First-principles data

We ran r²SCAN on FePdAl2(110) [P4/mmm] (8.3 Å thick layer) and found that its computed E_gap is 0.00 eV.

When a neutral O vacancy (next to 2 Fe) in Ba2FeTaO6 [P4/mmm] (30-atom cell) is calculated with GGA-PBEsol (remark: not the ground state), the average DOS within approximately ±0.4 eV of the Fermi level is 0.273 states/eV per atom, the spin polarisation near the Fermi level is -66.27 %, the net μ_spin per cell is 11.14 Bohr magnetons and the largest atomic spin magnetic moment is 3.272 Bohr magnetons.

We ran HSE12 on YIr2B2 [Fddd] and found that its computed E_gap is 0.00 eV.

We ran HSE on the (010) surface of GaNbO4 [P2/c] (5.6 Å film) (remark: doubtful: the cells may differ in a second way, such as a distortion that only some of them made, so their differences needn't come from the stated change) and found that its ionization energy is 8.54 eV.

When a zirconium dopant on a titanium site (Zr_Ti) (site 4 of 4) in HfTi4NbN6 [Pm] (substitution level 1/8) is calculated with PET-MAD-S 1.6 (machine-learned potential), the substitution energy is 0.23 eV.

When a neutral O vacancy (next to 2 Ta and 1 Ti) in MgTiTa2O8 [C2] (48-atom cell) is calculated with r2SCAN+D3(BJ), the computed widest DOS gap near the Fermi level EF is 2.440 eV and the computed HOMO-LUMO energy gap ΔEHL is 0.848 eV.

When Sr8SnPbO12 [R-3] is calculated with MS2, the ΔEf is -2.57 eV per atom.

When B20 NiSi is calculated with optPBE-vdW, the cell volume per atom is 11.7 Å^3/atom. Measurements on NiSi (Pnma) find a volume of 12.09 Å³/atom (diffraction).